| Compound | Symmetry | Case | Method | Result | lab value |
|---|---|---|---|---|---|
| tetragonal O$_6$Pb$_2$TiZr | P4mm, #99 | - | GGA-PBEsol | min. optical phonon freq. at Γ (imag. as negative) 40.69 cm-1; direction-averaged optical dielectric constant 6.537; mean long-wavelength refractive index 2.557; double refraction (n$_e$ − n$_o$) -0.083 | PbZr0.5Ti0.5O3 (alloy, P4mm): refractive index = 2.54 (film, ellipsometry at 633 nm); PbZr0.5Ti0.5O3 (perovskite, P4mm): electronic permittivity = 5.64 (film, spectroscopic ellipsometry) |
| YTaO4 | P-4m2 | - | r²SCAN | unit cell dimension a 3.563 angstrom; unit-cell parameter c 5.383 angstrom; density 8.112 g/cm3; average distance from each atom to its closest neighbor 2.096 angstrom | YTaO4 (phase not stated): density = 7.5 g/cm³ (Nb-activated phosphor) |
| wurtzite GaP | P63mc | - | GGA-PBE | C$_{33}$ 174.4 GPa; C$_{44}$ 41.74 GPa | - |
| tetragonal In$_8$Lu$_2$Mn | P4/mmm, #123 | - | GGA-PBE | unit cell dimension a 4.660 angstrom; unit-cell parameter c 12.12 angstrom | - |
| hexagonal InN | - | - | r²SCAN | shear modulus (VRH average) 56.98 GPa; VRH Young's modulus 150.4 GPa; C$_{11}$ 223.3 GPa; C$_{12}$ 109.4 GPa; C$_{13}$ 90.29 GPa; C$_{33}$ 228.5 GPa | C12 = 104 GPa (298 K); InN (P63mc): C11 = 225 GPa (film, grazing-incidence inelastic x-ray scattering), C13 = 108 GPa (film, grazing-incidence inelastic x-ray scattering), C33 = 265 GPa (film, grazing-incidence inelastic x-ray scattering) |
| rutile SnO2 | P42/mnm | - | rigid-ion Morse (force field) | average volume per atom 12.0 Å³/atom | volume = 11.97 Å³/atom (diffraction) |
| Mn3Co2Ni7 | P2/m | +1.6% biaxial strain in the (001) plane | GGA-PBEsol | distance from manganese to the furthest atom in its first coordination sphere 2.529 angstrom; out-of-plane strain ε$_⊥$ for the (001) orientation -0.882 % | - |
| tetragonal LaNaO$_6$Zr$_2$ | P4/mmm, #123 | at 4 GPa | GGA-PBE | computed lowest direct band-gap energy E$_{dir}$ 3.389 eV | - |